Simulation summary

Crystal, Symmetry, experiment, Method, Heat of formation [eV/atom]
CsTaB2O6, Pmn21, -, r2SCAN meta-GGA, -2.8
Fe3ZrO8, "Immm, no. 71", -, r2SCAN meta-GGA, -1.9
Na2Re3Se6, "C2/c, no. 15", -, r2SCAN+rVV10, -0.7
fcc iron, "Fm-3m, no. 225", -, r2SCAN meta-GGA, 0.1
Sr23Ca8InO32, "P4/mmm, no. 123", -, r2SCAN0, -2.9
monoclinic tantalum ditelluride, "C2/m, no. 12", -, r2SCAN+D4, -0.4
RuN2, Pnnm, -, DFT (PBEsol), 0.2
TbPd5Ge, "P4/mmm, no. 123", -, DFT (PBEsol), -0.8
Ti4Cd2O, "C2/m, no. 12", -, r2SCAN meta-GGA, -0.8
K2SrIn7, "Cmcm, no. 63", -, r2SCAN meta-GGA, -0.4
LiTaWO6, "P-421m, no. 113", -, r2SCAN+rVV10, -2.7
In7IrAs8S32, "I-4, no. 82", -, r2SCAN+rVV10, -0.3
Ca3Zn2Sn3, "Cmcm, no. 63", -, r2SCAN meta-GGA, -0.6
Sr2(O2)F2, "C2/m, no. 12", -, r2SCAN+rVV10, -3.2
Th5Sn3, "P63/mcm, no. 193", "formation enthalpy -510.4 kJ/mol (298 K, direct synthesis calorimetry)", r2SCAN+rVV10, -0.6
CrTi7O8(SO4)8, P1, -, r2SCAN meta-GGA, -2.1
LiPdSn2, Fm-3m, -, r2SCAN+rVV10, -0.3
Y6GaTe3Se2, "C2/m, no. 12", -, r2SCAN+rVV10, -1.7
AsS2, "C2/m, no. 12", -, r2SCAN meta-GGA, -0.1
YSc2Mg2, Cmcm, -, DFT (PBEsol), 0.0
Zr4Co3Ni, "Im-3m, no. 229", -, r2SCAN meta-GGA, -0.3
Zr3TaN4, "Pm-3m, no. 221", -, r2SCAN meta-GGA, -1.7
Bi7Ru16NbO48, P-31m, -, r2SCAN meta-GGA, -1.2
NaSrYWO6, "F-43m, no. 216", -, r2SCAN meta-GGA, -2.9
strontium zinc niobate, "P-3m1, no. 164", -, r2SCAN meta-GGA, -3.0
CrGe7As8Te20, P1, -, r2SCAN+rVV10, 0.0
LaCu2, "P6/mmm, no. 191", -, r2SCAN meta-GGA, -0.2
Sr2CaAlO4F, Ima2, -, r2SCAN meta-GGA, -3.4
Ba2Ag3In2, "Cmcm, no. 63", -, r2SCAN meta-GGA, -0.4
Hf2CoCuGe2, "Pmc21, no. 26", -, r2SCAN meta-GGA, -0.6
Tb2ZrAl9, P4/mmm, -, r2SCAN meta-GGA, -0.5
SrRhSi2, "P21/m, no. 11", -, r2SCAN meta-GGA, -0.8